First-principles data

tetragonal GeMg2O4Zn (P4mm)
functional: MACE-MPA-0 (machine-learned potential)
remark: without LO-TO splitting
highest phonon wavenumber at q = 0 (without LO–TO splitting): 529 1/cm

wurtzite GaN (P63mc), +1.5% biaxial strain in the (0001) plane
functional: Tersoff (force field)
remark: without LO-TO splitting
highest phonon wavenumber at q = 0 (without LO–TO splitting): 770 1/cm
measured: unstrained GaN (P63mc): highest zone-centre phonon = 692 cm⁻¹ (300 K, inelastic x-ray scattering)

tetragonal MoO12W3 (P4), biaxial ε∥ = -3%, (001) plane
functional: HSE06@PBE
theoretical direct band gap: 2.654 eV

monoclinic O2Si (C2/c), -1.5% uniaxial strain parallel to [010]
functional: PBEsol
softest optical mode frequency at q = 0 (negative if unstable): 66.38 1/cm
mean clamped-ion dielectric constant: 2.262
directionally averaged long-wavelength refractive index: 1.504
measured: unstrained O2Si (amorphous): electronic permittivity = 2.25; unstrained O2Si (α-quartz, P3121): refractive index = 1.5442 (at 589.2 nm)

tetragonal HfNbO8Ti2 (P422)
functional: revTPSS
maximum site-projected spin moment: 0.753 Bohr magnetons

triclinic Fe2O14P4Sr (P-1), ferromagnetic order
functional: PBE+U
maximum site-projected spin moment: 4.450 Bohr magnetons

GaSb (P63mc), on the lattice of InSb
functional: PBEsol
remark: doubtful
G_VRH: 21.82 GPa
VRH-averaged elastic modulus E: 45.94 GPa
elastic stiffness coefficient c11: 48.15 GPa
elastic stiffness coefficient c12: 2.46 GPa
elastic stiffness coefficient c13: 0.13 GPa
elastic stiffness coefficient c33: 52.38 GPa
measured: unstrained GaSb (F-43m): shear modulus = 34.2 GPa (isotropic average of measured elastic constants), Young's modulus = 85 GPa (polycrystal, 298 K)

AsGa, sheet
functional: r2SCAN+D4
electron affinity: 4.68 eV